With DFT (PBEsol), we obtain for GaAlAs2 (P3m1, #156) (remark: without LO-TO splitting) a top optical phonon of 367 cm-1. Calculations on a sheet of BiTeI (+1% biaxial strain in its plane) with DFT (PBEsol) (remark: without LO-TO splitting) yield a top optical phonon of 152 cm-1. Calculations on V3AlC2 (P63/mmc) with MACE-MPA-0 (machine-learned potential) (remark: without LO-TO splitting) yield a top optical phonon of 599 cm-1. With DFT (PBE), we obtain for Cu3Au-type Pt3Sn (at 2.5 GPa) (remark: without LO-TO splitting) a top optical phonon of 170 cm-1. With DFT (PBE), we obtain for Al2PAs (Pm, #6) (uniaxial strain ε = +1.6% along [010]) (remark: without LO-TO splitting) a top optical phonon of 419 cm-1. With GFN1-xTB (tight binding), we obtain for WS2 (P63/mmc) (-2.4% biaxial strain in the (0001) plane) (remark: without LO-TO splitting) a top optical phonon of 463 cm-1. Experiment gives WS2 (P63/mmc) a highest zone-centre phonon of 438 cm⁻¹ (at 300 K, by infrared reflectance, on a pressed pellet). With MACE-MPA-0 (machine-learned potential), we obtain for Pb2CdSn3Te6 (P4/mmm, #123) (remark: without LO-TO splitting) a top optical phonon of 121 cm-1. With SevenNet-l3i5 (machine-learned potential), we obtain for LaYAl2O6 (P4/mmm, #123) (+1.6% axial strain along [001] at fixed cross-section) (remark: without LO-TO splitting) a top optical phonon of 744 cm-1.